With DFT-r2SCAN, we obtain for Ba3Nb2HfO9 in P-3m1 a volume of 14.0 A^3/atom.
With DFT-PBEsol, we obtain for Sc<sub>3</sub>CoAg<sub>2</sub> in Cmmm, orthorhombic (under biaxial strain of +2.4% in the (001) plane) a volume of 18.1 A^3/atom.
With rVV10, we obtain for Mo3VTe8 in Pmm2 a volume of 26.4 A^3/atom.
Calculations on CoZn<sub>6</sub>Pd in P4/mmm, tetragonal (pressurized to 10 GPa) with PET-MAD-S 1.6 (machine-learned potential) yield a volume of 12.2 A^3/atom.
Calculations on NaCl-type ScSe (under biaxial strain of -3% in the (111) plane) with DFT-r2SCAN yield a volume of 19.9 A^3/atom. In experiments on unstrained ScSe (Fm-3m), the volume is 20.09 Å³/atom (diffraction).
Calculations on Y<sub>2</sub>SnTe<sub>4</sub> in P1, triclinic (P1 ordering) with DFT-PBEsol yield a volume of 33.8 A^3/atom.
With PET-OMAD-S (machine-learned potential), we obtain for Ti<sub>2</sub>Ta<sub>5</sub> in I4/mmm, tetragonal (under biaxial strain of -2.4% in the (100) plane) a volume of 17.1 A^3/atom.
Calculations on Ba<sub>3</sub>CaIr<sub>2</sub>O<sub>8</sub> in P-3m1, trigonal with MACE-MPA-0 (machine-learned potential) yield a volume of 17.2 A^3/atom.
Calculations on TiRuNi<sub>3</sub>Si<sub>3</sub> in Amm2, orthorhombic with DFT-PBEsol yield a volume of 11.9 A^3/atom.
With Stillinger-Weber (force field), we obtain for hexagonal diamond Si (under biaxial strain of -1.2% in the (11-20) plane) a volume of 19.7 A^3/atom. Measurements on unstrained Si (Fd-3m) find a volume of 20.02 Å³/atom (298 K, diffraction).
With CHGNet 0.3.0 (machine-learned potential), we obtain for NbNi<sub>2</sub> in P6<sub>3</sub>/mmc, hexagonal (under biaxial strain of -1% in the (0001) plane) a volume of 12.9 A^3/atom.
With DFT-r2SCAN, we obtain for Nb<sub>2</sub>W<sub>7</sub> in P-3m1, trigonal a volume of 16.3 A^3/atom.
With DFT-PBEsol, we obtain for Cu2Se in Pn-3m a volume of 22.9 A^3/atom. Experiment gives Cu2Se (F-43m) a volume of 16.60 Å³/atom (diffraction).
With r2SCAN+rVV10, we obtain for CoNi<sub>3</sub> in P-6m2, hexagonal (under biaxial strain of +1% in the (0001) plane) a volume of 10.6 A^3/atom.
Calculations on Ge<sub>3</sub>SeS<sub>5</sub> in R3, rhombohedral with rev-vdW-DF2 yield a volume of 20.3 A^3/atom.
With MS-B86bl, we obtain for TiCo7 in P-6m2 (remark: doubtful) a volume of 11.1 A^3/atom.
Calculations on W2Nb in Cmcm with PET-MAD-S 1.6 (machine-learned potential) yield a volume of 16.7 A^3/atom.
Calculations on BaPb3S4 in Cmmm with DFT-r2SCAN yield a volume of 28.2 A^3/atom.
Calculations on Ti2V3Mo in R-3m with HSEsol yield a volume of 14.6 A^3/atom.
Calculations on SrBi<sub>2</sub>O<sub>6</sub> in P-31m, trigonal (pressurized to 2.5 GPa) with DFT-PBEsol yield a volume of 15.5 A^3/atom. In the lab, SrBi2O6 (P-31m) at ambient pressure shows a volume of 15.77 Å³/atom (diffraction).
Calculations on C<sub>3</sub>H<sub>3</sub>N<sub>7</sub>O<sub>3</sub> in P-1, triclinic (under biaxial strain of -0.8% in the (100) plane) with rVV10 yield a volume of 10.6 A^3/atom. Experiment gives unstrained C3H3N7O3 (P-1) a volume of 10.86 Å³/atom (150 K, diffraction).
Calculations on CuAgAl<sub>2</sub>Te<sub>4</sub> in Aem2, orthorhombic with DFT-PBEsol yield a volume of 28.5 A^3/atom.
With DFT-PBEsol, we obtain for Pt<sub>3</sub>AgIn<sub>2</sub> in P4/mmm, tetragonal a volume of 16.8 A^3/atom.
Calculations on CaTa7O9 in P4/mmm with DFT-PBEsol yield a volume of 12.4 A^3/atom.